At the GGA-PBEsol level, rhombohedral BiFeO3 (space group R3c) (+2% uniaxial strain along [0001]) shows an a of 5.527 Å, a c lattice constant of 13.90 Å, a ρ of 8.473 g/cc, an average nearest-neighbor distance ⟨d$_{NN}$⟩ of 2.010 Å, a minimum first-shell distance around O of 1.937 Å and a maximum first-shell bond length around oxygen of 2.448 Å. Experiment gives unstrained BiFeO3 (rhombohedral R3c) a density of 8.33 g/cm³ (powder, X-ray density, XRD Rietveld). Experiment gives unstrained BiFeO3 (rhombohedrally distorted perovskite R3c) a = 5.58, c = 13.9 Å.
According to GGA-PBEsol, Sr$_2$N (space group No. 166) (under uniaxial strain of +0.8% in the [0001] direction) has an a of 3.789 Å, a c lattice constant of 20.84 Å, a ρ of 3.639 g/cc, an average nearest-neighbor distance ⟨d$_{NN}$⟩ of 2.577 Å, a minimum first-shell distance around Sr of 2.577 Å and a maximum first-shell bond length around strontium of 2.577 Å. In the lab, unstrained Sr2N (R-3m) shows a = 3.85 Å and a density of 3.547 g/cm³ (X-ray).